DFT results

Zn2TeS [P-4m2] by revPBE+D3(BJ) -> V/N 23.1 Å3/atom
Sn₄C₃Ge (11-20) surface [R3m, #160], 9.4 Å thick layer by r²SCAN (remark: doubtful: it includes the strain energy of another functional's geometry) -> surface energy 1.06 J/m2
α-LiBO₂ (010) surface, 6.6 Å thick layer by LAK -> conduction band minimum below the vacuum level 0.89 eV
In₂Ga (010) surface [Fmmm, #69], 11.9 Å thick layer by PW91 (remark: doubtful) -> density of states N(E) averaged over approximately E_F ± 0.2 eV 0.482 states/eV per atom
Si2GeSn [R3m], (11-20) surface, 4.1 Å film, hydrogen-capped by HSE -> conduction band minimum below the vacuum level 2.65 eV
rhombohedral Bi₂Se₃ by PBE+D3(BJ) -> V/N 28.2 Å3/atom [measured: volume = 28.38 Å³/atom (diffraction)]
WMo₂Si₆ [C222, #21] by PET-OMAD-S+D3(BJ) (machine-learned potential) -> Voigt–Reuss–Hill shear modulus 148.5 GPa, polycrystalline Young's modulus (Hill) 364.5 GPa, Poisson's ratio (Voigt–Reuss–Hill average) 0.227, polycrystalline longitudinal elastic wave velocity v_l 7.333 km/s, polycrystalline shear wave velocity 4.356 km/s, Debye temperature from elastic constants 613.4 K
Ga2AsP [Cm] by HSE06@PBE -> calculated min. direct gap 1.757 eV [measured: GaP0.5As0.5 (alloy, F-43m): smallest direct gap = 2.04 eV (polycrystal, 1e+17 carriers per cm³, 300 K, electroreflectance)]
TiNbCo₄ [F-43m, #216], neutral antisite Ti on the Nb sublattice (Ti_Nb), 24-atom supercell by SCAN -> density of states N(E) averaged over approximately E_F ± 0.4 eV 1.287 states/eV per atom
TaW (010) surface [Cmmm, #65], 18.5 Å thick layer by PET-MAD-S 1.6 (machine-learned potential) -> surface energy 2.90 J/m2
rh-In₂O₃ (10-11) surface, 9.2 Å thick layer by GGA-PBE -> surface energy 1.32 J/m2
C15 YRh₂, neutral Y vacancy (V_Y), 24-atom supercell by GGA-PBE -> density of states N(E) averaged over approximately E_F ± 0.4 eV 0.771 states/eV per atom
InGaSSe [R3m, #160] by SevenNet-0+D3(BJ) (machine-learned potential) -> formation energy per atom -0.56 eV per atom
ZnGeSb₂ [P-4m2, #115] by rev-vdW-DF2 -> a 4.276 Å, c-axis length 5.456 Å, density 6.351 g cm⁻³, mean distance to the closest neighbouring atom 2.820 Å, mean interlayer distance 5.456 Å
Hg₂SeTe (11-20) surface [P3m1, #156], 4.4 Å thick layer by DFT-LDA -> conduction band minimum below the vacuum level 3.95 eV
Pt₃Au₂Ag (010) surface [Amm2, #38], 8.3 Å thick layer by r2SCAN+D3(BJ) (remark: doubtful) -> density of states N(E) averaged over approximately E_F ± 0.2 eV 0.619 states/eV per atom
Zr₂TiN₃ [P-3m1, #164] by GGA-PBEsol -> density of states N(E) averaged over approximately E_F ± 0.4 eV 0.346 states/eV per atom
zinc-blende AlN (110) surface, 7.8 Å thick layer by SCAN -> VBM depth below vacuum 5.70 eV [measured: AlN (P63mc): ionisation energy = 9.5 eV (air-exposed epitaxial film, unchanged after sputter and anneal, synchrotron ARUPS)]
HfTiC₂ (10-10) surface [R-3m, #166], 4.6 Å thick layer by PET-OMat-S (machine-learned potential) -> surface energy 3.69 J/m2
BaCaSr₂Zr₄O₁₂ [Imm2, #44] by MACE-MPA-0 (machine-learned potential) -> formation energy per atom -3.34 eV per atom
PAsO₄ [Pnma, #62] by rev-vdW-DF2 -> V/N 12.5 Å3/atom [measured: volume = 12.71 Å³/atom (diffraction)]
Si₈C₇N [Fmm2, #42], two dopants in close proximity by PBEsol+D3 (remark: doubtful: it includes the strain energy of another functional's geometry) -> pair interaction energy (negative = attractive) 0.435 eV
AsSbSTe₂, neutral S vacancy (V_S) in a sheet, with +1.5% equibiaxial in-plane strain applied to a 35-atom cell by GGA-PBE (remark: doubtful) -> VBM depth below vacuum 5.03 eV
CsCNO (100) surface [Pnma, #62], 11.7 Å thick layer by GGA-PBE -> conduction band minimum below the vacuum level 1.41 eV